{"compound": "WVSe4", "space_group": "P-6m2", "method": "vdW-DF-cx", "computed bandgap energy [eV]": 0.00}
{"compound": "chalcopyrite MgSnAs2", "space_group": "I-42d", "method": "PBEsol", "computed bandgap energy [eV]": 0.49}
{"compound": "Ru2O3", "space_group": "C2/c", "method": "r²SCAN", "computed bandgap energy [eV]": 0.00}
{"compound": "Ag2GaAlO4", "space_group": "P-3m1", "method": "HSE06", "computed bandgap energy [eV]": 2.50}
{"compound": "MgCdZnO3", "space_group": "P3m1", "system": "biaxial ε∥ = -0.5%, (0001) plane", "method": "HSE06", "computed bandgap energy [eV]": 1.28}
{"compound": "Hf3ZrS4Se4", "space_group": "P3m1", "system": "+2.4% equibiaxial strain in (0001), other strain components zero", "method": "HSE06@PBE", "computed bandgap energy [eV]": 1.60}
{"compound": "hP12-WB2", "space_group": "P63/mmc", "system": "at 8 GPa", "method": "rev-vdW-DF2", "computed bandgap energy [eV]": 0.00, "lab value": "WB2 (P63/mmc) at ambient pressure: band gap 0 eV (metallic, no gap)"}
{"compound": "Ag2CdSiSe4", "space_group": "Fmm2", "method": "PBEsol", "computed bandgap energy [eV]": 0.31}
{"compound": "anatase-type ZrO2", "space_group": "I41/amd", "system": "-0.5% [001] uniaxial strain", "method": "PBEsol", "computed bandgap energy [eV]": 3.86, "lab value": "ZrO2 (phase not stated): band gap 5.8 eV (gate oxide)"}
{"compound": "PbBr4", "space_group": "P-43m", "method": "GW (G₀W₀@PBE)", "computed bandgap energy [eV]": 1.50}
{"compound": "CsTaS3", "space_group": "P63mc", "system": "biaxial ε∥ = -2%, (0001) plane", "method": "HSE06@PBE", "computed bandgap energy [eV]": 1.25}
{"compound": "ordered Sn0.25Si0.75O2", "space_group": "Pmmm", "system": "+2% equibiaxial strain in (001), other strain components zero", "method": "PBEsol", "computed bandgap energy [eV]": 2.47}
{"compound": "Sc3TaO7", "space_group": "C2221", "system": "+1.6% biaxial strain in the (010) plane", "method": "PBEsol", "computed bandgap energy [eV]": 3.36}
{"compound": "Si3C", "space_group": "R3m", "system": "at 15 GPa", "method": "r²SCAN", "computed bandgap energy [eV]": 0.00}
{"compound": "Lu4ScGaAl2O12", "space_group": "R3", "method": "PBE0", "computed bandgap energy [eV]": 6.40}
{"compound": "Ga4AsPSb2", "space_group": "Pm", "method": "PBE", "computed bandgap energy [eV]": 0.00}
{"compound": "Ga2AlNSb2", "space_group": "I-4m2", "system": "biaxial ε∥ = -1%, (110) plane", "method": "PBE", "computed bandgap energy [eV]": 0.00}
{"compound": "orthorhombic tridymite (SiO2)", "space_group": "C2221", "method": "PBE", "computed bandgap energy [eV]": 5.52, "lab value": "SiO2 (phase not stated): band gap 9.0 eV (indirect)"}
{"compound": "WMo3Te8", "space_group": "P-6m2", "system": "+2% uniaxial strain along [0001]", "method": "HSE06@PBE", "computed bandgap energy [eV]": 1.13}
{"compound": "Al4SbN3", "space_group": "Cm", "method": "HSE03", "computed bandgap energy [eV]": 0.00}
{"compound": "NaAuC2N2", "space_group": "R-3", "system": "+1% biaxial strain in the (0001) plane, other dimensions held", "method": "HSE06@PBE", "computed bandgap energy [eV]": 2.19}
{"compound": "wurtzite InAs", "space_group": "P63mc", "system": "+2% [1-100] uniaxial strain", "method": "PBEsol+D3(BJ)", "computed bandgap energy [eV]": 0.00, "lab value": "InAs (wurtzite, P63mc): band gap 0.44 eV (nanostructure, 300 K, polarized photocurrent spectroscopy)"}
{"compound": "h-BN", "space_group": "P63/mmc", "system": "+1% [0001] uniaxial strain", "method": "LDA", "computed bandgap energy [eV]": 3.45, "lab value": "unstrained BN (hexagonal, P63/mmc): band gap 6.4 eV (approximate)"}
{"compound": "GaS", "system": "nanosheet, uniaxially strained in-plane by -0.8%, normal to a shortest lattice vector", "method": "PBE", "computed bandgap energy [eV]": 2.47}
{"compound": "FeO4", "space_group": "C2/c", "system": "at the lattice parameters of RuO4", "method": "rev-vdW-DF2", "computed bandgap energy [eV]": 0.86}
{"compound": "14H-SiC", "method": "HSE06@PBE", "computed bandgap energy [eV]": 2.74, "lab value": "SiC (α, P63mc): band gap 2.99 eV (300 K, indirect)"}
{"compound": "GeSiN2O", "space_group": "Cc", "method": "HSEsol", "computed bandgap energy [eV]": 5.21}
{"compound": "MnCoPt4Al2", "space_group": "R-3m", "method": "PBE", "computed bandgap energy [eV]": 0.00}
{"compound": "hexagonal Ge2Sb2Te5", "space_group": "P-3m1", "system": "on the lattice of Ge2Bi2Te5", "method": "HSE06@PBE", "computed bandgap energy [eV]": 0.75, "lab value": "unstrained Ge2Sb2Te5 (hexagonal, P-3m1): optical gap 0.5 eV"}
{"compound": "zinc-blende CdTe", "space_group": "F-43m", "method": "GW (G₀W₀@PBE)", "computed bandgap energy [eV]": 1.36, "lab value": "band gap 1.44 eV"}
{"compound": "BiTeCl", "space_group": "P63mc", "method": "GW (G₀W₀@PBE)", "computed bandgap energy [eV]": 1.83, "lab value": "band gap 0.7 eV (polar hexagonal layered, optical spectroscopy)"}
{"compound": "ScZnAlO4", "space_group": "R3m", "method": "PBE", "computed bandgap energy [eV]": 3.44}